ordered MoS₁.₅Se₀.₅ (P3m1) | LDA (VWN) | directionally averaged hole effective mass (harmonic mean): 0.838 m0
TiNb₂N₃ (P-3m1) | GGA-PBEsol | electronic density of states near the Fermi level (within about 0.4 eV): 0.453 states/eV per atom
AgNO₂ (Imm2), ε_[100] = +2.4%, uniaxial | GW (G0W0@PBE) | calculated band gap: 3.1 eV
Ag₃Sb (P-6m2), +2% biaxial strain parallel to (0001) | GGA-PBEsol | ΔE vs. the undeformed cell: 4.847 meV per atom | mean biaxial stress (tension positive): 2.095 GPa
WSO₆ (I4/mmm), under 7.5 GPa pressure | GGA-PBEsol (remark: doubtful) | directionally averaged hole effective mass (harmonic mean): 1.395 m0
Cu₂Mn₂AsSb (P4mm), ε_[001] = -1.2%, uniaxial | MACE-MPA-0 (machine-learned potential) (remark: not the ground state) | cell volume per atom: 16 Å³ per atom
alpha-Si₃N₄, +2.4% biaxial strain parallel to (0001) | GFN1-xTB (tight binding) | cell volume per atom: 12 Å³ per atom; vs measured: unstrained Si3N4 (P31c): volume 10.49 Å³/atom (diffraction)
Ge2SiN4 (P21/m), -3% biaxial strain in the (001) plane | GGA-PBE | lattice parameter a: 7.700 Å | b-axis lattice constant: 2.954 Å | lattice constant c: 8.040 Å | density: 4.728 g/cm³ | average nearest-neighbor distance: 1.769 Å | distance from germanium to the closest atom in its first coordination shell: 1.809 Å